First-principles data

TiMo3Ru4 (space group Cmmm) by LDA → mean atomic volume 14.1 Å³ per atom
PbSiCSn (space group R3m) by r2SCAN+rVV10 → N(E) within ~0.2 eV of E_F 0.338 states/eV per atom, average v_F 8.545 10⁵ m/s
Cu1 Gd3 Ge1 S7 (space group P6_3) by PBE+U → mean atomic volume 21.1 Å³ per atom
C2 Ge1 Sn2 (space group Imm2), at 1 gigapascals by LDA (remark: doubtful: the average over energy may be far from the value at the Fermi level itself, and can even change the other way) → N(E) within ~0.2 eV of E_F 0.296 states/eV per atom
Al3 As2 In1 P2 (space group Pm), +0.8% equibiaxial strain in (001) by MS2 → electron effective mass m* 0.34 m_e
Ge1 N4 Si1 Sn1 (space group Pm), -2.4% equibiaxial strain in (100) by PBE (remark: doubtful) → m_h* (harmonic average over directions) 3.019 m_e
silicon carbide (space group P-6m2) by GFN1-xTB (tight binding) → N(E) within ~0.2 eV of E_F 0.402 states/eV per atom, average v_F 5.720 10⁵ m/s, energy difference ΔE with respect to the P3m1 phase 1356 meV atom⁻¹
Ca1 F6 Sn1 (space group R-3), with the lattice vectors of CdSnF6 by revPBE (remark: doubtful) → m_h* (harmonic average over directions) 9.033 m_e
Hf1 Si8 Ti2 Zr1 (space group Cm) by PET-OMAD-S (machine-learned potential) → G_Hill 94.72 GPa, Hill-averaged Young's modulus 229.0 GPa, ν_H 0.209, longitudinal sound velocity v_l (polycrystalline) 6.877 km s⁻¹, transverse elastic wave velocity in the polycrystal 4.172 km s⁻¹, Debye temperature from elastic constants 556.5 K
Co1 Mn1 (space group Pm-3m) by PBE → calculated electronic band gap 0.00 eV
GeSi5N8 (space group I-4) by LDA → one-third of the trace of the high-frequency dielectric tensor 4.845, static refractive index n(0) averaged over directions 2.201, optical birefringence (extraordinary minus ordinary) 0.001
iron(II) iodide (space group P-3m1) by rev-vdW-DF2 → ρ_calc 5.639 g/cc, mean nearest-neighbor separation 2.803 Å, unit-cell parameter a 3.961 Å, lattice constant c 6.711 Å, average of the 3 shortest interatomic distances from the I site 2.803 Å; vs experiment: density 5.32 g/cm³, a = 4.04, c = 6.74 Å (CdI2 type)
Br5 I1 Rb2 Sn1 Sr1 (space group Pmmm), at 1 gigapascals by PBEsol → mean atomic volume 39.4 Å³ per atom
Al1 Cu1 (space group P4/mmm), +1% equibiaxial strain in (110) by PBE (remark: without LO-TO splitting) → top zone-centre optical mode 242 cm⁻¹
K1 La1 O6 Ti2 (space group P4/mmm), +1.2% equibiaxial strain in (001) by PBEsol (remark: without LO-TO splitting) → top zone-centre optical mode 752 cm⁻¹
sodium germanide (space group Fd-3m) by PBEsol → calculated electronic band gap 0.00 eV
Ni1 Pt1 (space group Pm-3m) by PBE → mean atomic volume 13.3 Å³ per atom
ordered Sn0.5Si0.5O2 (space group P-42_1m) by rigid-ion Morse (force field) → G_Hill 122.0 GPa, Hill-averaged Young's modulus 314.8 GPa, elastic tensor component C11 377.3 GPa, elastic tensor component C12 169.2 GPa, elastic tensor component C13 160.6 GPa, elastic tensor component C33 535.3 GPa
ThCr2Si2-type LaCo2P2 (space group I4/mmm), +2% equibiaxial strain in (110) by SevenNet-l3i5 (machine-learned potential) → mean atomic volume 16.3 Å³ per atom
LaRu4P12 (space group Im-3) by r²SCAN → unit-cell parameter a 8.078 Å, ρ_calc 5.763 g/cc, mean nearest-neighbor separation 2.353 Å, minimum distance from P to its nearest neighbors 2.286 Å, distance from phosphorus to the furthest atom in its first coordination sphere 2.363 Å; vs experiment: a = 8.06 Å (powder)
Ga8 Sc1 Sr1 (space group C2/m) by PBEsol → mean atomic volume 19.6 Å³ per atom
CsH2PO4 (space group P21) by PBE → unit-cell parameter a 4.953 Å, b-axis lattice constant 6.474 Å, lattice constant c 8.031 Å, ρ_calc 3.078 g/cc, mean nearest-neighbor separation 1.476 Å, conventional-cell β 105.6 degrees; vs experiment: a = 7.904, b = 6.316, c = 4.895 Å (on the paper's own axes); CsH2PO4 (monoclinic, P21/m): density 3.2 g/cm³
ordered HgSe0.5Te0.5 (space group R3m) by PBEsol → unit-cell parameter a 4.474 Å, lattice constant c 21.90 Å, ρ_calc 7.974 g/cc, mean nearest-neighbor separation 2.695 Å, minimum distance from Se to its nearest neighbors 2.645 Å, distance from selenium to the furthest atom in its first coordination sphere 2.705 Å
Hf1 Se6 Zr2, freestanding sheet by HSE06 → electron affinity (EA) 4.89 eV
Cd4 Se1 Te5 Zn2 (space group Pmm2), +0.8% equibiaxial strain in (010) by LDA → calculated electronic band gap 0.45 eV
magnesium orthotitanate (space group Fd-3m), with the lattice vectors of Mg2SiO4 by PBE → static k value 8.3; vs experiment: unstrained Mg2TiO4 (spinel, Fd-3m): static permittivity 14 (293 K, at 1 MHz)
Co2 Ru2 Ta1 Ti1 (space group Imm2) by rev-vdW-DF2 → mean atomic volume 13.8 Å³ per atom
Mo1 N2 Ta1 (space group Imm2), +1.2% uniaxial strain parallel to [010] by PBEsol → unit-cell parameter a 2.889 Å, b-axis lattice constant 11.61 Å, lattice constant c 4.905 Å, ρ_calc 12.31 g/cc, mean nearest-neighbor separation 2.188 Å, minimum distance from Ta to its nearest neighbors 2.184 Å
zincblende cadmium telluride by rSCAN → m_h* (harmonic average over directions) 0.201 m_e; vs experiment: hole mass 0.66 m_e (zincblende, 77 K)
NbMo2ReS8 (space group P3m1), -3% biaxial strain in the (0001) plane by rev-vdW-DF2 (remark: doubtful) → largest single-site spin moment (m_max) 0.000 μ_B
lanthanum copper oxyselenide (space group P4/nmm), +2% equibiaxial strain in (110) by MACE-MPA-0 (machine-learned potential) → mean atomic volume 18.8 Å³ per atom; vs experiment: unstrained LaCuOSe (P4/nmm): volume 18.19 Å³/atom (diffraction)
InGaN2 (space group P3m1), +2% biaxial strain in the (0001) plane by GLLB-SC → calculated lowest direct band-gap energy E_dir 1.020 eV; vs experiment: In0.5Ga0.5N (alloy, wurtzite, P63mc): band gap 1.75 eV (film, 295 K, optical absorption)